| Crystal | Space group | Case | experiment | Functional | Remark | Result |
|---|---|---|---|---|---|---|
| As2Te2Se | R-3m | - | As2Te2Se (amorphous): optical gap 0.89 eV (optical absorption edge) | G0W0@r²SCAN | - | calculated G₀W₀ quasiparticle gap to which the spectrum is aligned 0.71 eV; calculated E$_g$^QP (G₀W₀) 0.71 eV |
| tetragonal Ga$_4$GeSb$_2$Se | No. 82 | - | - | G0W0@r²SCAN | - | calculated G₀W₀ quasiparticle gap to which the spectrum is aligned 0.78 eV; calculated E$_g$^QP (G₀W₀) 0.78 eV |
| cubic Mg$_3$SbN | No. 221 | - | Mg3SbN (Pm-3m): smallest direct gap 1.3 eV (film, 295 K, optical absorption onset) | G0W0@r²SCAN | - | calculated G₀W₀ quasiparticle gap to which the spectrum is aligned 1.76 eV; calculated E$_g$^QP (G₀W₀) 1.76 eV |
| β-lithium gallium oxide | - | gap: G0W0, wavelength: 589, thickness: 500 | band gap 5.6 eV (orthorhombic) | G0W0@r²SCAN | - | calculated G₀W₀ quasiparticle gap to which the spectrum is aligned 6.20 eV |
| tetragonal CdHg$_2$MgTe$_4$ | No. 121 | - | - | G0W0@r²SCAN | - | calculated G₀W₀ quasiparticle gap to which the spectrum is aligned 1.29 eV; calculated E$_g$^QP (G₀W₀) 1.29 eV |
| rhombohedral Sb$_2$Te$_2$S | No. 166 | - | - | G0W0@r²SCAN | - | calculated G₀W₀ quasiparticle gap to which the spectrum is aligned 0.49 eV; calculated E$_g$^QP (G₀W₀) 0.49 eV |
| orthorhombic ZnCd$_2$Se$_2$S | No. 36 | - | - | G0W0@r²SCAN | - | calculated G₀W₀ quasiparticle gap to which the spectrum is aligned 2.26 eV; calculated E$_g$^QP (G₀W₀) 2.26 eV |
| cubic NiMg$_3$O$_4$ | No. 221 | gap: G0W0, wavelength: 248, thickness: 500 | - | G0W0@r²SCAN | by VASP | calculated G₀W₀ quasiparticle gap to which the spectrum is aligned 4.50 eV |
| monoclinic SnMgNa$_2$Te$_4$ | No. 5 | - | - | G0W0@r²SCAN | - | calculated G₀W₀ quasiparticle gap to which the spectrum is aligned 2.20 eV; calculated E$_g$^QP (G₀W₀) 2.20 eV |
| wurtzite magnesium sulphide | - | - | - | G0W0@r²SCAN | - | calculated G₀W₀ quasiparticle gap to which the spectrum is aligned 5.60 eV; calculated E$_g$^QP (G₀W₀) 5.60 eV |
| tetragonal ZnAl$_2$Se$_4$ (zinc aluminum selenide) | No. 82 | - | band gap 3.5 eV (single crystal, 298 K) | G0W0@r²SCAN | - | calculated G₀W₀ quasiparticle gap to which the spectrum is aligned 3.98 eV; calculated E$_g$^QP (G₀W₀) 3.98 eV |
| orthorhombic Ga$_3$InN$_4$ | No. 31 | - | Ga3InN4 (alloy, P63mc): band gap 2.55 eV (film, 105 nm, 295 K, optical transmission) | G0W0@r²SCAN | - | calculated G₀W₀ quasiparticle gap to which the spectrum is aligned 2.52 eV; calculated E$_g$^QP (G₀W₀) 2.52 eV |
| trigonal Mg$_3$SeS$_2$ | No. 164 | - | - | G0W0@r²SCAN | - | calculated G₀W₀ quasiparticle gap to which the spectrum is aligned 3.95 eV; calculated E$_g$^QP (G₀W₀) 3.95 eV |
| orthorhombic NbTmSr$_2$O$_6$ | No. 44 | gap: G0W0, wavelength: 193, thickness: 500 | - | G0W0@r²SCAN | 4f levels left out | calculated G₀W₀ quasiparticle gap to which the spectrum is aligned 5.14 eV |